HgLiCsS2 (#67) was studied in hybrid DFT (HSE06), where its computed least direct gap equals 3.73 eV, its computed band gap with spin-orbit coupling equals 3.27 eV and its computed least direct gap with spin-orbit coupling equals 3.52 eV.

WO9Se3 (#9) was studied in hybrid DFT (HSE06), where its computed least direct gap equals 3.68 eV, its computed band gap with spin-orbit coupling equals 3.55 eV and its computed least direct gap with spin-orbit coupling equals 3.65 eV.

Within r2SCAN+U+rVV10, SrIn2CrBr6 (P-1) is found to have a computed least direct gap of 1.47 eV.

Rb5GaBr6 (C2/m) was studied in r2SCAN+rVV10, where its computed least direct gap equals 4.24 eV.

Within hybrid DFT (HSE06), InScS2 (#194) is found to have a computed least direct gap of 2.22 eV and a computed band gap with spin-orbit coupling of 0.90 eV.

TlRbSe (#11) was studied in hybrid DFT (HSE06), where its computed least direct gap equals 2.20 eV, its computed band gap with spin-orbit coupling equals 1.80 eV and its computed least direct gap with spin-orbit coupling equals 2.10 eV.

In experiments on CrErO3 (Pnma), the optical gap is 3.28 eV (from a Tauc plot for a direct gap, at an unstated temperature, by diffuse reflectance, on a powder). CrErO3 (#62) was studied in hybrid DFT (HSE06) (remark: 4f levels left out), where its computed least direct gap equals 4.51 eV.

Within hybrid DFT (HSE06), Cd2Sn2Sb3As (C2) is found to have a computed least direct gap of 0.15 eV and a computed band gap with spin-orbit coupling of 0.00 eV.

Within r2SCAN+rVV10, Cd2CaCs3Br9 (#164) is found to have a computed least direct gap of 2.73 eV.

Within hybrid DFT (HSE06), NiAg3F6 (#14) is found to have a computed least direct gap of 1.69 eV.

GeNb2O6 (#146) was studied in DFT (r2SCAN), where its computed least direct gap equals 2.33 eV.

C6H9BrN2O6P2 (#2) was studied in hybrid DFT (HSE06), where its computed least direct gap equals 3.75 eV and its computed band gap with spin-orbit coupling equals 3.70 eV.